DFT results

Hf4Si2CN (P-3m1) was studied in HSE06, where its bulk modulus equals 182 GPa.
Within MACE-MPA-0 (machine-learned potential), Zn3Co (I4/mmm) is found to have a formation energy of 0.0 eV per atom.
Within GGA-PBEsol, Nb7Co (Im-3m) is found to have a lowest optical phonon at the zone centre (negative if imaginary) of 71.00 cm⁻¹.
Within PET-OMAD-S (machine-learned potential), InMo6Si (P4/mmm) is found to have a formation energy of 0.1 eV per atom.
In3HgSr (I4mm) was studied in r²SCAN, where its density equals 7.519 g/cm³, its mean distance to the nearest neighbour equals 2.989 Å, its lattice constant a equals 4.709 Å, its lattice constant c equals 12.60 Å and its mean distance from the Hg site to its 5 nearest neighbours equals 2.897 Å.
InCd2CuSe4 (I-42m) was studied in GGA-PBEsol, where its bulk modulus equals 57 GPa.
C20H14N4 (P-1) (under 3 GPa) was studied in HSE06+D3(BJ), where its mean electron effective mass equals 1.60 electron masses.
Within PET-MAD-S 1.6 (machine-learned potential), CuS (C2/c) is found to have a volume of 16 Å³ per atom. As measured, CuS (P63/mmc) has a volume of 17.01 Å³/atom (diffraction).
Within SOGGA, Pb2Si2CGe3 (Cmm2) is found to have a density of states within about 0.2 eV of the Fermi level of 0.366 states/eV per atom.
Within GW (G0W0 from HSE06), Ba3ZrTi2O9 (Cmmm) (at 6 GPa) is found to have a theoretical smallest direct gap of 4.061 eV.
Within HSE06, barium orthovanadate (R-3m) (ε_biax = +2% in the (0001) plane, all other strains zero) is found to have a theoretical band gap of 5.4 eV. In the lab, unstrained Ba3V2O8 (R-3m) shows a band gap of 3.8 eV (powder, diffuse reflectance).
Within HSE06, Co9AgCu2 (P-1) (P-1 order with 50% unlike pairs) is found to have a density of states within about 0.4 eV of the Fermi level of 0.289 states/eV per atom, a spin polarisation near the Fermi level of -28.23 % and a largest spin moment on one atom of 2.108 μB.
Within r²SCAN+rVV10, C18H10Cl2 (P-1) is found to have a hole mass (harmonic mean over directions) of 3.175 m_e.
Within BEEF-vdW, Al6Pt5 (Immm) is found to have a density of states within about 0.4 eV of the Fermi level of 0.315 states/eV per atom.
FeRh3Ni3 (I4mm) was studied in HSE06 (remark: doubtful: the cell isn't fully relaxed), where its theoretical band gap equals 0.0 eV.
Within r²SCAN, Cu2RbCsSSe (Amm2) is found to have a volume of 34 Å³ per atom.
CdAg6Ge (P4/mmm) was studied in LDA, where its volume equals 16 Å³ per atom.
Ruddlesden–Popper Nb2SrLi2O7 (I4/mmm) was studied in HSE06, where its theoretical band gap equals 3.0 eV.
Within OFR2, WV4Ti (F-43m) is found to have a volume of 14 Å³ per atom.
Within vdW-DF-cx, W3S2Se2Te2 (P3m1) (ε_biax = -3% in the (0001) plane, all other strains zero) is found to have an energy relative to the unstrained cell of 30.51 meV/atom and a mean in-plane stress, positive in tension of -8.020 GPa.
Within MACE-MPA-0 (machine-learned potential), GaSc3O (Pmmm) is found to have an energy relative to the Pm-3m structure of 105.8 meV/atom.
CdMgLi2As2 (P-4m2) was studied in r²SCAN, where its elastic Debye temperature equals 363.0 K.
Within r²SCAN0, SnY2MgO6 (P-6m2) is found to have a theoretical band gap of 3.4 eV.
Hf3WS4Se4 (Cc) was studied in r²SCAN, where its formation energy equals -1.3 eV per atom.